Calculated properties

CuO (cupric oxide) (P4_2/mmc, no. 131), ε_biax = +1.5% in the (001) plane; LDA (remark: without LO-TO splitting); highest zone-center phonon: 571 cm-1 [experimental value: unstrained CuO (monoclinic (tenorite), C2/c): highest zone-centre phonon = 625 cm⁻¹ (powder, 300 K, Raman spectroscopy)]
AsB3InN3 (Pmm2, no. 25); PBE+D3(BJ) (remark: without LO-TO splitting); highest zone-center phonon: 1403 cm-1
grattarolaite (Fe3PO7) (R3m), -2.25% biaxial strain in the (0001) plane; PBEsol (remark: not the ground state; without LO-TO splitting); highest zone-center phonon: 1028 cm-1
Cu4MgO5 (P6_3mc, no. 186); SevenNet-l3i5 (machine-learned potential) (remark: doubtful: it relaxed to a cell whose proportions differ from the given one's by over 8%; without LO-TO splitting); highest zone-center phonon: 536 cm-1
As3Cu4Mn4P (Amm2, no. 38); MACE-MPA-0 (machine-learned potential) (remark: not the ground state; without LO-TO splitting); highest zone-center phonon: 250 cm-1
hcp Au (P63/mmc); LDA (remark: without LO-TO splitting); highest zone-center phonon: 169 cm-1
Cd2HgSeTe2 (I-4m2, no. 119); PBEsol+D3 (remark: without LO-TO splitting); highest zone-center phonon: 188 cm-1
AlGa (P4/mmm, no. 123), under an applied pressure of 4 GPa; LDA (remark: without LO-TO splitting); highest zone-center phonon: 261 cm-1
NiPdSi (P6_3/mmc, no. 194); PET-OMat-S (machine-learned potential) (remark: without LO-TO splitting); highest zone-center phonon: 363 cm-1
AuLiMgSn (F-43m, no. 216); MACE-MPA-0 (machine-learned potential) (remark: without LO-TO splitting); highest zone-center phonon: 278 cm-1
Ba2O6SbV (Amm2, no. 38); PET-OMat-S (machine-learned potential) (remark: without LO-TO splitting); highest zone-center phonon: 812 cm-1
Co2Au (I4/mmm); SevenNet-0 (machine-learned potential) (remark: without LO-TO splitting); highest zone-center phonon: 249 cm-1
rutile-type zirconia (P4_2/mnm, no. 136), lattice parameters set to SnO2 values; CHGNet 0.3.0 (machine-learned potential) (remark: without LO-TO splitting); highest zone-center phonon: 806 cm-1 [experimental value: unstrained ZrO2 (monoclinic, P21/c): highest zone-centre phonon = 757 cm⁻¹ (highest Raman-active mode, Raman spectroscopy)]
BaCaO6Ti2 (P4/mmm, no. 123); PBEsol (remark: without LO-TO splitting); highest zone-center phonon: 772 cm-1
AlN, sheet; r2SCAN+D3(BJ)-ATM (remark: without LO-TO splitting); highest zone-center phonon: 888 cm-1
AgCl6CsKLa (F-43m, no. 216); PET-OMAD-S (machine-learned potential) (remark: without LO-TO splitting); highest zone-center phonon: 293 cm-1